DFT (r2SCAN) gives Sb substituting for As (site 6 of 8) in InAl3B4As8 (Cm) (1 in 24) a DOS near E_F (about ±0.4 eV) of 0.049 states/eV per atom.
hybrid DFT (HSE06) gives a (001) film of Ca3Ni4In4 (about 8 Å thick (on the ordered crystal's own axes)) a theoretical E_g of 0.00 eV.
AM05 predicts that Mn4Co5Ni (P4/mmm) has a DOS near E_F (about ±0.4 eV) of 1.229 states/eV per atom, a DOS spin polarization near E_F of 10.71 % and a largest single-site spin moment (m_max) of 2.812 μ_B.
PET-MAD-S 1.6 (machine-learned potential) predicts that Hf substituting for Ta in Ta4Mo5 (I4/mmm) (1 in 12) has a ΔE_sub of 0.16 eV.
r2SCAN+D3(BJ)-ATM predicts that the (100) surface of Sr2TaO4 (I4/mmm) (4.0 Å film) has a DOS near E_F (about ±0.2 eV) of 0.442 states/eV per atom.
rev-vdW-DF2 predicts that Na_Mg in Mg2RuH4 (Cmcm) (1 in 16) (remark: doubtful: it includes the strain energy of another functional's geometry) has a ΔE_sub of 1.42 eV.
r2SCAN+rVV10 predicts that Ti3Cu (P4/mmm) has a DOS near E_F (about ±0.4 eV) of 0.952 states/eV per atom.
DFT (r2SCAN) gives GaAl2B2N5(010) (Imm2) (21.4 Å film) an electron affinity (EA) of 1.81 eV.
DFT (r2SCAN) predicts that neutral Ge_Se in LaYGeSe (R3m) (28-atom cell, from the pure elements) has a ΔE_f of 3.48 eV.
hybrid DFT (HSE06) gives a (11-20) film of FrCrSe2 (about 8 Å thick (on the ordered crystal's own axes), with Na for the outermost Fr) a net spin moment of 0.75 Bohr magnetons per atom.
DFT (PBEsol) predicts that Nb2Ru6B(111) (Fm-3m) (13.6 Å film) has a surface energy γ of 3.00 J/m2.
DFT (r2SCAN) gives KP (P212121) a mean atomic volume of 27.9 Å3/atom. Experiment gives KP (P212121) a volume of 27.59 Å³/atom (diffraction).